{"compound": "Cs2Ga2Sb2O7", "space_group": "P-3m1", "method": "DFT (r2SCAN)", "ΔEf [eV per atom]": -1.8}
{"compound": "Ti13In3", "space_group": "Amm2", "method": "DFT (r2SCAN)", "bulk modulus [GPa]": 100}
{"compound": "Tb6PdSe5 (10-1)", "space_group": "C2/m", "method": "DFT (r2SCAN)", "surface formation energy [J/m^2]": 0.7}
{"compound": "hcp Re", "space_group": "P63/mmc", "method": "DFT (r2SCAN)", "volume per atom [Å^3/atom]": 15, "experimental value": "volume = 14.71 Å³/atom (diffraction)"}
{"compound": "BSe", "space_group": "R-3m", "method": "HSE06+D3", "volume per atom [Å^3/atom]": 15}
{"compound": "SrMg2Bi2", "space_group": "P-3m1", "method": "hybrid DFT (HSE06)", "magnetization M [μB per atom]": 0.0}
{"compound": "MgCoGe2 (001)", "space_group": "Cmcm", "method": "DFT (r2SCAN)", "remark": "on (001), N next to Ge, H to Co", "r²SCAN barrier height Eb for dissociative chemisorption of gaseous NH3 [eV]": 0.86, "dissociation barrier of adsorbed NH3 (r2SCAN) [eV]": 1.38, "transition-state energy ETS for dissociative adsorption of NH3 (r²SCAN) [eV]": 0.864, "final-state energy for NH3 dissociation onto adjacent sites (r2SCAN) [eV]": -0.32}
{"compound": "petedunnite (CaZnSi2O6)", "space_group": "C2/c", "method": "HSEsol", "volume per atom [Å^3/atom]": 11, "experimental value": "volume = 11.18 Å³/atom (diffraction)"}
{"compound": "La11Au12Bi16As", "space_group": "P1", "method": "DFT-PBEsol", "bulk modulus [GPa]": 69}
{"compound": "V3GeN", "space_group": "Cmcm", "method": "DFT-PBEsol", "shear modulus μ [GPa]": 91, "elastic modulus [GPa]": 238}
{"compound": "RbPN2", "space_group": "I-42d", "method": "r2SCAN+rVV10", "density [g/cm³]": 4.61, "cohesive energy per atom [eV per atom]": 4.21}
{"compound": "Sn2Te3", "space_group": "R-3m", "method": "rev-vdW-DF2", "ΔEf [eV per atom]": -0.2}